Calculated properties

When Ag$_6$MnO$_4$ in P6$_3$mc is calculated with HSE06 hybrid DFT, the calculated band gap is 0.00 eV.
When HfTiSi$_4$ in Amm2 is calculated with DFT (PBEsol), the formation energy is -0.66 eV/atom.
We ran PBE+D3(BJ) on InGaTe$_2$ in Pm (fixed InGaSe$_2$ cell) and found that its mean distance to the nearest neighbour is 2.553 Å and its mean distance from the Te site to its 3 nearest neighbours is 2.680 Å.
When C15 TaV$_2$ (-1.5% uniaxial strain parallel to [001]) is calculated with DFT (PBE), the density is 10.35 g/cm³, the mean distance to the nearest neighbour is 2.652 Å, the shortest distance from Ta to its first shell of neighbours is 2.928 Å, the longest distance from Ta to its first shell of neighbours is 3.090 Å and the mean transverse strain is 0.609 %.
We ran DFT (PBEsol) on ZrSi$_3$O$_8$ in Fmm2 (+3% equibiaxial strain in (100), other strain components zero) and found that its electron effective mass is 0.85 m_e.
We ran DFT (PBE) on GeSi$_5$C$_6$ in P3m1 (under biaxial strain of -4.5% in the (0001) plane) and found that its lattice constant a is 2.981 Å, its lattice constant c is 15.48 Å, its density is 3.974 g/cm³, its mean distance to the nearest neighbour is 1.849 Å, its shortest distance from C to its first shell of neighbours is 1.842 Å and its longest distance from C to its first shell of neighbours is 1.985 Å.
When Ge$_3$C$_2$Si in P6$_3$/mmc is calculated with PET-OMAD-S (machine-learned potential) (remark: without LO-TO splitting), the highest zone-center phonon is 364 cm-1.
When Ni$_2$MnTl in Fm$\bar{3}$m is calculated with DFT (PBEsol), the density of states within about 0.2 eV of the Fermi level is 0.707 states/eV per atom, the mean Fermi velocity is 4.534 10⁵ m/s, the spin polarisation near the Fermi level is -32.97 % and the largest spin moment on one atom is 3.531 μB.
We ran PBE+U on FeHfF$_7$ in P2$_1$/m and found that its volume is 14.5 Å³/atom.
We ran DFT (PBEsol) on Al$_4$SbAs$_3$ in Amm2 and found that its formation energy is -0.33 eV/atom.
We ran DFT (PBE) on WNbTe₄ in P6̄m2 (remark: doubtful: it includes the strain energy of another functional's geometry) and found that its formation energy is -0.21 eV/atom.
When TiCo in Pm$\bar{3}$m (at 12 GPa) is calculated with r2SCAN meta-GGA, the volume is 12.5 Å³/atom.
When BaZrSb$_6$ in C2/m (under biaxial strain of +2.4% in the (001) plane) is calculated with DFT (PBE), the lattice constant a is 15.64 Å, the lattice constant b is 4.409 Å, the lattice constant c is 9.529 Å, the density is 6.027 g/cm³, the mean distance to the nearest neighbour is 2.990 Å and the shortest distance from Sb to its first shell of neighbours is 2.871 Å.
When Co$_6$Pd$_{14}$Sb$_7$ in R$\bar{3}$ is calculated with DFT (PBE), the formation energy is -0.18 eV/atom.
We ran DFT (PBE) on CuPtAsI in P3m1 (remark: doubtful) and found that its volume is 22.2 Å³/atom.
When InSn in Pm-3m is calculated with DFT (PBEsol), the density is 7.484 g/cm³, the mean distance to the nearest neighbour is 3.229 Å, the lattice constant a is 3.728 Å and the shortest distance from Sn to another atom is 3.229 Å.
We ran DFT (PBEsol) on In$_5$AlP$_3$As$_3$ in P3m1 and found that its volume is 25.9 Å³/atom.
We ran DFT (PBEsol) on Hf$_2$NbN$_3$ in Immm (fixed Ti$_2$NbN$_3$ cell) and found that its density of states within about 0.2 eV of the Fermi level is 0.280 states/eV per atom.
We ran CHGNet 0.3.0 (machine-learned potential) on β-copper(II) diphosphate and found that its volume is 11.5 Å³/atom. In the lab, it shows a volume of 10.91 Å³/atom (diffraction).
When AuO2 in Fm-3m is calculated with MACE-MPA-0 (machine-learned potential), the formation energy is 0.24 eV/atom.
We ran B3LYP on γ-trilithium vanadate (-3% uniaxial strain parallel to [001]) and found that its calculated smallest direct gap is 5.787 eV. Measurements on unstrained Li3VO4 (Pmn21) find an optical gap of 3.87 eV (single crystal, UV-visible transmission edge).
When stannite-type Cu₂CoSiS₄ is calculated with DFT-LDA, the magnetic moment is 0.00 μB/atom.
When Al$_2$ScIn$_3$N$_6$ in C2 is calculated with PET-MAD-S 1.6 (machine-learned potential), the formation energy is -0.69 eV/atom.
When dithallium carbonate in C2/m (under biaxial strain of +3% in the (010) plane) is calculated with mBJ, the calculated band gap is 3.50 eV.
When Li$_2$HOI in Pnma (shear strain of +1.8% between the [100] and [010] directions) is calculated with PBE0@PBE, the calculated band gap is 6.07 eV.
We ran HSE06 hybrid DFT on HTlO$_2$ in Pa$\bar{3}$ and found that its calculated smallest direct gap is 0.664 eV.
When Zn$_2$SSe in P3m1 (-1.5% uniaxial strain parallel to [11$\bar{2}$0]) is calculated with DFT (PBEsol), the volume is 20.7 Å³/atom.
We ran rigid-ion Morse (force field) on zirconium titanate in P$\bar{4}$m2 (at 3 GPa) (remark: without LO-TO splitting) and found that its highest zone-center phonon is 936 cm-1. Measurements on ZrTiO4 (zirconium titanate, Zr/Ti disordered, Pbcn) at ambient pressure find a highest zone-centre phonon of 790 cm⁻¹ (powder, Raman spectroscopy).
We ran DFT (PBE) on Ca$_2$PbSnO$_6$ in P4/mmm (remark: doubtful: it includes the strain energy of another functional's geometry) and found that its formation energy is -1.63 eV/atom.
When CoNi$_3$Sn$_4$ in R3 is calculated with DFT (PBEsol), the volume is 15.6 Å³/atom.
When CdHgSSe in R3m (under biaxial strain of -4.5% in the (0001) plane) is calculated with r2SCAN meta-GGA, the calculated smallest direct gap is 0.147 eV.
When ditantalum pentoxide in Pmm2 (-1.5% uniaxial strain parallel to [100]) is calculated with DFT (PBE), the longest distance from O to its first shell of neighbours is 2.189 Å and the mean transverse strain is 0.148 %.